Calculated properties

Y2CoMnO6 (P21/c) was studied in r²SCAN+U (remark: without LO-TO splitting), where its highest-frequency Γ mode without LO–TO splitting equals 626 cm⁻¹. In the lab, it shows a highest zone-centre phonon of 634 cm⁻¹ (polycrystal, 10 K, Raman).
Mg7Si8O22(O2) (C2/m, No. 12) was studied in r2SCAN meta-GGA, where its average on-site force constant of Mg equals 180 N/m, its average on-site force constant of Si equals 767 N/m and its average on-site force constant of O equals 344 N/m.